Simulation summary

monoclinic cobalt trifluoride (CoF3) (No. 15) by r2SCAN+U => mass density 4.01 g cm⁻³; vs measured: CoF3 (phase not stated): density = 3.88 g/cm³ (hexagonal crystals)
rhombohedral LiBeP (No. 166) by r2SCAN+rVV10 => pressure coefficient of the mean refractive index 2.72 10⁻³ per GPa, largest stress-optical coefficient 19.74 per TPa, maximum M_2 (longitudinal acoustic mode) 7.05 10⁻¹⁵ s³/kg, Brillouin figure (n⁷p²/ρv)_max 752 10⁻⁹ m² s/kg
orthorhombic lead magnesium niobate (Pb3MgNb2O9) (No. 65), gap: HSE06, wavelength: 589, thickness: 500 by PBE with spin-orbit coupling, by independent particles and with the shift to HSE06's gap => IPA optical dielectric constant including spin-orbit interaction 6.88
(H3O)H2OF (P21/m) by r2SCAN+rVV10 => computed direct band gap 6.70 eV
hexagonal Hf2N2Se (No. 194), temperature: 300 by r2SCAN+rVV10 => lattice thermal conductivity along the most conductive direction at 300 K (BTE, r2SCAN) 22.68 W m⁻¹ K⁻¹, lattice thermal conductivity along the least conductive direction at 300 K (dispersion-corrected r2SCAN) 10.08 W m⁻¹ K⁻¹, ratio of the largest to the smallest principal lattice thermal conductivity at 300 K in r2SCAN with van der Waals interactions 2.3, average lattice thermal conductivity κ_L at 300 K without isotope scattering (Boltzmann transport equation, r2SCAN) 20.21 W m⁻¹ K⁻¹, r2SCAN+vdW average phonon linewidth-to-frequency ratio at 300 K 0.6 %, Wigner coherence term as a fraction of the total lattice thermal conductivity at 300 K (r2SCAN, Boltzmann transport) 1 %
hexagonal HfTiInC (No. 186) by PBEsol => cell volume per atom 16.0 A^3/atom
tetragonal Li2BaTiSe4 (No. 121) by HSE06 => computed direct band gap 2.54 eV
tetragonal ErB2C2 (No. 127) by r2SCAN => relative spread of the superconducting gap Δ_k across the Fermi surface in r2SCAN 28 %, intrinsic coherence length ξ_0 from r²SCAN 231 nm, clean-limit London penetration depth (r2SCAN) 46 nm, r2SCAN-calculated λ × mean-squared phonon energy 1483 meV², ω_log (r2SCAN) 35.5 meV, defect-free depairing current density j_dp 21 MA/cm²
hieratite (potassium hexafluorosilicate) by r2SCAN => ε(0) 5.0
Li2MgH4 (Cmmm) by r2SCAN+rVV10 => cell volume per atom 10.0 A^3/atom
monoclinic Li2HgSe2 (No. 12) by HSE06 => computed band gap 2.52 eV
hexagonal Mn2Be3B (No. 194) by r2SCAN => max. atomic moment 2.48 Bohr magnetons, net magnetization 0.00 T, modulus of the electron spin polarization P(E_F) 0.0 %, energy of the lowest non-ferromagnetic order relative to the ferromagnetic state -69 meV per magnetic atom
orthorhombic CsK3AuBi (No. 63) by HSE06 => computed band gap 0.90 eV
tetragonal BiOBr (P4/nmm) by HSE06+D3 => optical dielectric constant 6.04, min ω_opt(Γ) 68 cm^-1, top of the phonon spectrum at Γ with the LO–TO correction applied 549 cm^-1, smallest principal static dielectric constant 10.12
orthorhombic Li2CrO3 (No. 70) by a learned potential, quasi-harmonic to first order, on a structure that the potential relaxed and DFT didn't => direction-averaged linear CTE at 300 K (MLIP) 15.7 ×10⁻⁶ K⁻¹, Grüneisen γ (300 K, ML potential) 1.55, thermal pressure coefficient at 300 K from a machine-learning potential 5.66 MPa/K, linear thermal expansion coefficient along the a axis at 300 K from a machine-learning potential 11.0 ×10⁻⁶ K⁻¹, b-axis CTE at 300 K (ML potential) 23.9 ×10⁻⁶ K⁻¹, thermal expansion coefficient along the c axis at 300 K from a machine-learned potential 12.3 ×10⁻⁶ K⁻¹
Ruddlesden-Popper SrLa2Al2O7 by r2SCAN => cell volume per atom 12.1 A^3/atom
MgAl3Ge (P4/nmm) by r2SCAN, for the best-conducting or the mean polarisation => energy of the lowest-lying plasmon mode for the most conducting or the mean polarization 15.74 eV
monoclinic tungsten oxytribromide (WOBr3) (No. 12), NM calculation by r2SCAN => mass density 5.39 g cm⁻³, E_coh 4.05 eV/atom; vs measured: WOBr3 (phase not stated): density = 5.87 g/cm³
tetragonal Ag28O9 (No. 111), wavelength: 555, thickness: 200 by r2SCAN, from the optical spectrum => conduction-electron plasma energy 2.35 eV
rhombohedral Ni2Po2Cl (No. 166) by phonons alone in r2SCAN, at 300 K => r2SCAN electron mean free path at 300 K 8.1 nm
hexagonal Zn2Mo3O8 (No. 186) by r2SCAN => E_form -2.00 eV/atom
orthorhombic VTcBC (No. 63) by r2SCAN => total magnetic moment per atom 0.00 μB/atom
NaAu3Te2 (R-3m) by r2SCAN => cell volume per atom 32.2 A^3/atom
rhombohedral CaIn2P2 (No. 166) by r2SCAN, averaged at 300 K => average hole effective mass 0.22 m_0
hexagonal Cu3S2 (No. 194) by r2SCAN => formation energy with respect to competing phases 35 meV/atom, density of states at the Fermi level 0.51 per eV per atom
trigonal Th2AsON (No. 156) by HSE06 => computed direct band gap 1.70 eV, mass density 9.59 g cm⁻³, formation energy with respect to competing phases -14 meV/atom
rhombohedral (H3O)LiSO4 (No. 146) by PBEsol => total magnetic moment per atom 0.00 μB/atom
Sn(NH3)2Br2 (Imm2) by r2SCAN+rVV10 => mass density 3.16 g cm⁻³, formation energy with respect to competing phases 20 meV/atom, E_coh 3.27 eV/atom
triclinic KBa2In3Br8 (No. 1) by r2SCAN+rVV10 => mass density 4.59 g cm⁻³, E_coh 3.46 eV/atom
hexagonal Sr2(NO3)(OH)3 (No. 189) by r2SCAN => cell volume per atom 11.2 A^3/atom; vs measured: volume = 11.20 Å³/atom (293 K, diffraction)
orthorhombic FrLaO2 (No. 33) by HSE06 => ε(0) 9.8
orthorhombic LiCa3SnSb (No. 26) by r2SCAN => mass density 3.55 g cm⁻³, formation energy with respect to competing phases 45 meV/atom, E_coh 3.17 eV/atom